orthorhombic Cs$_2$LiP (cesium lithium phosphide) (#63) by hybrid DFT (HSE06) => calculated VBM–CBM gap 1.78 eV
tetragonal La$_2$Pd$_4$AlSi$_3$ (lanthanum palladium aluminum silicide) (#115) by DFT (r2SCAN) => abs. cross section per particle volume (small sphere in water, 400–700 nm) 25 μm²/μm³, abs. cross section per particle volume (small sphere in water, 700–1350 nm) 7.3 μm²/μm³
rhombohedral Mg-Pd-Zn compound Mg$_2$PdZn$_3$ (#166) by DFT (r2SCAN) => ε′(633 nm) -13, imaginary part of the dielectric constant at a wavelength of 633 nm 21
rhombohedral AgTaCl$_6$ (silver tantalum chloride) (#148) by r2SCAN+rVV10 => formation energy from the elements -1.41 eV per atom
Tb2CuB8O16 (P21/c) by DFT (r2SCAN) => cell volume per atom 9.8 Å^3/atom [lab value: volume = 9.87 Å³/atom (diffraction)]
NaHg2F6 (C2/m) by r2SCAN+rVV10 => maximum sphere-projected spin moment 0.11 μB
triclinic C$_{13}$H$_9$I$_4$N (#2) by r2SCAN+rVV10 => formation energy from the elements 0.02 eV per atom
cubic Sr$_4$P$_2$Se (#227) by r2SCAN+rVV10 => V$_{zz}$(Sr) -3.14 ×10²¹ V/m², EFG asymmetry parameter η at the Sr site 0.00, modulus of the strontium nuclear quadrupole coupling e²Qq/h 23.2 MHz, highest Sr NQR frequency 3.86 MHz, V$_{zz}$(P) -2.47 ×10²¹ V/m², EFG asymmetry parameter η at the P site 0.00
monoclinic Mg-Pd-Zn compound MgPdZn$_6$ (#12) by DFT (r2SCAN) => abs. cross section per particle volume (small sphere in water, 400–700 nm) 10 μm²/μm³, abs. cross section per particle volume (small sphere in water, 700–1350 nm) 3.3 μm²/μm³
rhombohedral Na$_3$In$_3$OsO$_8$ (sodium indium osmium oxide) (#166) by DFT (r2SCAN) => density of states effective mass for electrons 8.1 mₑ, N$_C$ (300 K) 5.8e+20 cm⁻³, energy offset of the next same-spin conduction band 0.00 eV, opposite-spin CB edge relative to the overall CB minimum 0.36 eV, m$_h$ 4.2 mₑ, effective hole mass for density of states calculations 7.3 mₑ
tetragonal Ba-Cu-Al compound BaCu$_2$Al$_9$ (#141) by DFT (r2SCAN) => formation energy from the elements -0.16 eV per atom
triclinic AgC$_4$NH$_3$I (#2) by r2SCAN+rVV10 shifted to the HSE06 gap => refractive index for 589 nm light polarised at an angle of 27° to the b-axis 1.97, principal refractive index at 589 nm (axis inclined 33° to c) 2.08, index of refraction at 49° to the a-axis for a wavelength of 589 nm 2.28
Cu3MnSe2S2 (Cmm2) by DFT (r2SCAN) => net magnetic moment μ 0.00 μB/atom
Mg6AgIn (P-6m2) by DFT (r2SCAN) => second-order elastic constant C$_{11}$ 78.6 GPa, second-order elastic constant C$_{12}$ 30.6 GPa, second-order elastic constant C$_{13}$ 34.1 GPa, second-order elastic constant C$_{33}$ 82.2 GPa, second-order elastic constant C$_{44}$ 28.7 GPa
triclinic GaSe$_2$ (gallium selenide) (#2) by r2SCAN+rVV10 => first-order pressure coefficient of the electronic gap 13.2 meV/GPa, calculated derivative of the band gap with respect to ln V -0.25 eV, calculated hydrostatic deformation potential of the lowest direct gap (dE/d ln V) -0.76 eV, inverse volume compressibility 19.2 GPa
monoclinic Cu$_2$Fe$_2$Ge$_4$O$_{13}$ (#11) by r2SCAN+U => second-order elastic constant C$_{46}$ 1.6 GPa